Computed values

With PET-OMat-S (machine-learned potential), we obtain for Ca1 N1 Ni1 P1 [P4/nmm] an E_form of -1.01 eV/atom. With DFT-r2SCAN, we obtain for ordered HfAs0.5P0.5 [R3m] an E_form of -1.30 eV/atom. Calculations on Se-site I (I_Se) in La4 Pt1 S2 Se1 [P2/m] (1 in every 4 substituted) with PET-OMat-S (machine-learned potential) yield a ΔE_sub of 1.83 eV. Calculations on Mg-site Ni (Ni_Mg) in antifluorite Mg2Si (1 in every 16 substituted) with DFT-PBEsol (remark: doubtful) yield a net magnetic moment of the simulation cell (spin only) of 0.288 μ_B and a maximum spin magnetic moment on a single atom of 0.097 μ_B. With PET-OMAD-S (machine-learned potential), we obtain for Ge6 Nb1 Ti2 [C222] a cell volume per atom of 15.6 Å3/atom. Calculations on a thin (010)-oriented layer of As1 Ir1 Te1 (ca. 12 Å thick, outermost tellurium exchanged for selenium) with HISS yield a calculated bandgap energy of 1.72 eV. With optB86b-vdW, we obtain for Al8 Mn4 Sc1 [C2/m] a D(E) averaged from about 0.4 eV below to about 0.4 eV above EF of 0.665 states/eV per atom. With HSE12s+SOC, we obtain for the Al1 Ru2 Ta3 (110) surface [P4/mmm] (6.3 Å slab) a work function of 4.63 eV. Calculations on V4CP2N [P-3m1] with PBEsol+DMFT yield a largest persistent d-electron local moment in the paramagnet of 0.230 μ_B and a maximum instantaneous local moment of a d shell of 1.819 μ_B. With DFT-HSE06, we obtain for a neutral Ca vacancy (next to 4 Ca and 12 Ni) in Ca3LaNi8 [R3m] (36-atom cell, from the pure elements) (remark: doubtful: it includes the strain energy of another functional's geometry) a defect formation energy of 0.25 eV. With MACE-MPA-0+D3(BJ) (machine-learned potential), we obtain for As1 Bi1 K4 Rb2 [Amm2] a cell volume per atom of 41.6 Å3/atom. With DFT-HSE06, we obtain for a neutral Ni vacancy (V_Ni) (10-fold site) in Fe4 Ni8 Y1 [C2/m] (relative to the pure elements, supercell of 26 atoms) (remark: doubtful: it includes the strain energy of another functional's geometry) a defect formation energy of 1.73 eV. With DFT-PBEsol, we obtain for the (110) surface of CrRu5Al4 [P4/mmm] (8.4 Å film) a D(E) averaged from about 0.2 eV below to about 0.2 eV above EF of 0.943 states/eV per atom, a spin polarization around the Fermi energy of 12.27 % and a maximum spin magnetic moment on a single atom of 1.353 μ_B. With DFT-HSE06, we obtain for the (110) surface of Ba2IrO6 [Fm-3m] (8.6 Å film) a work function of 5.44 eV. With DFT-HSE06, we obtain for a neutral Ge antisite on the Se site (Ge_Se) in ordered GeSe0.5Te0.5 [R3m] (relative to the pure elements, supercell of 28 atoms) (remark: doubtful: it includes the strain energy of another functional's geometry) a defect formation energy of 1.85 eV. Calculations on Cu6 O8 Zn1 [Fm-3m] with DFT (LDA) yield a D(E) averaged from about 0.4 eV below to about 0.4 eV above EF of 0.474 states/eV per atom. Calculations on SrBi2HfSO5 [P1] with DFT-r2SCAN yield an electron effective mass of 0.78 m_0. With PET-MAD-S 1.6 (machine-learned potential), we obtain for Ru1 V11 [Immm] an arithmetic mean of the Voigt and Reuss shear moduli of 41.46 GPa, a Hill-averaged Young's modulus of 113.5 GPa, a polycrystalline Poisson's ratio ν (Hill average) of 0.369, an aggregate compressional wave velocity VP of 5.402 km s⁻¹, a polycrystalline transverse sound velocity of 2.461 km s⁻¹ and a Debye temperature from elastic wave velocities of 348.0 K. With HISS+SOC, we obtain for a sheet of Sb4S2SeTe3 [Cm] (2 layers) (remark: doubtful) an E_vac − E_VBM of 6.23 eV. Calculations on a neutral Sn antisite on the Pt site (Sn_Pt) (next to 3 Lu and 6 Sn) in Lu1 Pt1 Sn1 [P31m] (relative to the pure elements, supercell of 27 atoms) with DFT-PBEsol yield a defect formation energy of 2.97 eV. With DFT-r2SCAN, we obtain for La1 O3 Sc1 [P21/m] a calculated bandgap energy of 4.29 eV. When La1 O3 Sc1 (Pnma) is measured, the band gap is 6.0 eV (onset of optical conductivity). With DFT-HSE06, we obtain for a neutral Mg vacancy in MgCdHg2Se4 [P3m1] (32-atom cell, from the pure elements) (remark: doubtful: it includes the strain energy of another functional's geometry) a defect formation energy of 5.59 eV. With DFT-HSE06, we obtain for the Ba1 Mg1 O2 (001) surface [Pnma] (12.0 Å slab) an electron affinity (EA) of 1.46 eV. Calculations on a neutral Hg antisite on the Zn site (Hg_Zn) (next to 2 Se and 2 Te) in ordered Hg0.6Zn0.4Se0.4Te0.6 [Cm] (supercell size: 30 atoms) with DFT-HSE06 yield a calculated widest gap in the density of states around EF of 0.355 eV and a calculated occupied-unoccupied gap of 0.355 eV. Calculations on the Al1 Au4 (110) surface [I4/m] (10.2 Å slab) with DFT-r2SCAN yield a mean NN distance of 2.616 angstrom, a film thickness measured between the outermost atomic centers of 8.703 angstrom and a shortest interatomic distance of 2.592 angstrom. Calculations on the In1 V2 (110) surface [I4/mmm] (11.2 Å slab) with DFT-r2SCAN yield a D(E) averaged from about 0.2 eV below to about 0.2 eV above EF of 0.925 states/eV per atom. With DFT-HSE06, we obtain for the O4 Ta1 Ti1 (001) surface [P2/c] (10.0 Å slab) a magnetic moment of 0.17 μ_B/atom. With r²SCAN+SOC, we obtain for Au2 Y2 Zn3 [C2/m] (remark: doubtful: it includes the strain energy of another functional's geometry) an E_form of -0.66 eV/atom. Calculations on a thin (110)-oriented layer of Bi2 In1 Y1 (ca. 9 Å thick, outermost yttrium exchanged for scandium) with DFT-r2SCAN (remark: doubtful) yield a D(E) averaged from about 0.2 eV below to about 0.2 eV above EF of 0.500 states/eV per atom. Calculations on Ba2 O6 Ru1 Ta1 [Fm-3m] with DFT-r2SCAN yield a D(E) averaged from about 0.4 eV below to about 0.4 eV above EF of 0.298 states/eV per atom, a spin polarization around the Fermi energy of -83.52 % and a maximum spin magnetic moment on a single atom of 0.682 μ_B. Calculations on an isolated sheet of ordered Sn0.5Ge0.5In2Te4 [C2/m] (thickness 1 layer) with rVV10 yield a cleaving energy of 0.42 J/m². With PET-OMAD-S (machine-learned potential), we obtain for Al1 Y8 [I4/mmm] a second-order elastic constant C44 of 35.06 GPa, a polycrystalline Poisson's ratio ν (Hill average) of 0.246, an aggregate compressional wave velocity VP of 3.970 km s⁻¹, a polycrystalline transverse sound velocity of 2.305 km s⁻¹ and a Debye temperature from elastic wave velocities of 248.2 K.